DFT results

WC predicts that Nb4CN3 [#156] (-2.25% biaxial strain in the (0001) plane) has an electronic density of states near the Fermi level (within about 0.2 eV) of 0.320 states/eV per atom, an E_strain of 12.37 meV per atom and a ⟨σ∥⟩ (tension positive) of -7.253 GPa.

DFT (LDA) predicts that CdO (cadmium oxide) [#225] (at 4 GPa) has an electronic density of states near the Fermi level (within about 0.2 eV) of 0.037 states/eV per atom.

PBE+U predicts that MnZnTiO4 (manganese zinc titanium oxide) [#91] has a maximum local spin moment of 4.570 μB.

PET-OMat-S (machine-learned potential) gives ordered In0.75Ga0.25N [#156] an atomic volume of 15 A^3/atom.

DFT (PBEsol) predicts that LuRuB (lutetium ruthenium boride) [#189] (+2% biaxial strain in the (0001) plane) has an atomic volume of 14 A^3/atom.

SCAN predicts that FeNiB2 (iron nickel boride) [#119] has a magnetic moment per atom of 0.3 μ_B/atom.

DFT (PBEsol) predicts that high quartz (silica) (+1.5% biaxial strain in the (0001) plane, other dimensions held) (remark: without LO-TO splitting) has a highest-frequency Γ mode without LO–TO splitting of 1144 cm⁻¹. As measured, unstrained SiO2 (P42/mnm) has a highest zone-centre phonon of 966.2 cm⁻¹ (Raman).

DFT (PBEsol) predicts that LiNb2O5 [Cmmm] has an atomic volume of 12 A^3/atom.

WC gives ordered Cd0.5Zn0.5S0.5Se0.5 [#25] a theoretical smallest direct gap of 0.718 eV. When Cd0.5Zn0.5S0.5Se0.5 (wurtzite, P63mc) is measured, the band gap is 2.45 eV (film, 300 K, optical transmission).

PET-OMat-S (machine-learned potential) gives ZrNbCN [#160] (+2% biaxial strain in the (0001) plane) an E_strain of 14.05 meV per atom and a ⟨σ∥⟩ (tension positive) of 9.093 GPa.

PBE+D3 predicts that BaCaF2Br2 [R3m] has a directionally averaged hole effective mass (harmonic mean) of 1.792 m_0.

r2SCAN+D3(BJ) predicts that CsTlIF2 [#44] (remark: doubtful) has a CBM effective mass of 0.92 m_0.

DFT (PBE) gives In2AlP3 (indium aluminum phosphide) [#156] (+1% biaxial strain in the (11-20) plane) a theoretical smallest direct gap of 0.897 eV.

PET-OMAD-S (machine-learned potential) predicts that Mg2Al5 [I4/mmm] (-2.4% uniaxial strain along [110]) has an E_strain of 2.417 meV per atom and a stress along the uniaxial loading direction (positive for tension) of -1.835 GPa.

SCAN gives HfGeO4 [Cmmm] an atomic volume of 11 A^3/atom. Experimentally, HfGeO4 (I41/a) has a volume of 10.34 Å³/atom (diffraction).

WC gives PtPdFe2 intermetallic [#12] an electronic density of states near the Fermi level (within about 0.2 eV) of 0.815 states/eV per atom, a mean Fermi speed of 3.558 10⁵ m/s, a spin polarisation in the vicinity of the Fermi level of -57.41 % and a maximum local spin moment of 2.885 μB.